Compound  Symmetry  Case  Functional  Remark  Result  experiment
paraelectric LN  -  -  HSE06 hybrid DFT  without LO-TO splitting  ω_max(Γ) 907 cm⁻¹  LiNbO3 (R-3): highest zone-centre phonon = 738 cm⁻¹ (powder, Raman scattering)
NiMg7O8  P4/mmm, No. 123  temperature: 300, grain: 20  Boltzmann equation in PET-OMat, on a structure that the potential relaxed and DFT didn't  -  MLIP-BTE ratio of four-phonon to total scattering for heat-conducting modes at T = 300 K 7.3 %; MLIP-BTE mean free path Λ_50 at 50% thermal conductivity accumulation at 300 K 34.1 nm; BTE-calculated a-axis lattice thermal conductivity κ_L at T = 300 K using a machine learning potential (MLP) 24.29 W/m-K; MLIP-based phonon thermal conductivity in the b direction at 300 K from Boltzmann transport theory 24.29 W/m-K; MLIP-based BTE lattice thermal conductivity along c at 300 K 22.31 W/m-K; average lattice thermal conductivity at 300 K for a grain size of 20 nm (BTE, machine-learning potential) 9.75 W/m-K  -
RuSi2  Cmce  -  r2SCAN meta-GGA  -  D_calc 6.25 g/cm3; E_compound − E_competing phases -47 meV atom⁻¹; E_coh 5.78 eV per atom  -
Cu4S5  R3m  -  r2SCAN+rVV10  -  mean atomic volume 16.8 Å³ per atom  -
Ti8O5N3F8  P4/mmm  wavelength: 555, thickness: 200  GGA-PBEsol  -  minimum plasma energy over polarizations 2.82 eV; ratio of the second-largest to the largest principal plasma energy 1; width of the transparency window above the lowest plasmon 0.00 eV; reflectance at 555 nm 12 %; plasmonic figure of merit −ε′/ε″ at 555 nm 0.00; L* colour parameter 42  -
Tl2Si2O5  Fm-3  -  r2SCAN meta-GGA  -  bulk modulus B_0 23 GPa  -
InO (indium(II) oxide)  I4/mmm, No. 139  -  DD-r2SCANH with spin-orbit coupling  -  calculated E_g 2.34 eV  -
In6Cu2O5Br5  Immm, No. 71  -  r2SCAN, for the best-conducting or the mean polarisation  -  lowest plasmon energy for the electric field along the most conductive direction or averaged over directions 1.67 eV  -
double perovskite barium lutetium tantalate  -  -  PBE0  -  calculated E_g 5.83 eV  -
PbZrO3  R3c  -  r2SCAN meta-GGA  -  D_calc 7.90 g/cm3; E_coh 6.12 eV per atom  PbZrO3 (Pbam): density = 8.3 g/cm³
chalcopyrite zinc germanium diarsenide  -  wavelength: 630, thickness: 500, diameter: 5, bias: 0, gap: HSE06, bands: semilocal, shift: 0.16  a photodiode's simulation (drift-diffusion from r2SCAN and HSE06, with an input set by hand)  with an input set by hand  bandwidth (BW) as a photodiode 152.91 GHz; QE at 630 nm 93 %; bandwidth-efficiency product (BEP) 142.00 GHz; saturation photocurrent density 28118.9 A/cm²  -
(01-15) CuPt-type AgPt surface  -  -  r2SCAN meta-GGA  -  specific surface energy 1.49 J/m2  -
TiThMgBaO6  Pc, No. 7  -  r2SCAN meta-GGA  -  mean atomic volume 12.7 Å³ per atom  -
BiSc3As2  P-3m1, No. 164  spin-orbit: if heavy  the bands' velocities (r2SCAN, with PBEsol's spin-orbit correction)  -  plasma energy ħω_p (r2SCAN) 2.57 eV  -
(10-11) MoZnN2 surface  P63mc, No. 186  -  r2SCAN meta-GGA  may be polar  specific surface energy 2.06 J/m2  -
La2SrO4  Pnma, No. 62  -  r2SCAN meta-GGA  -  formation energy per atom -3.44 eV per atom  -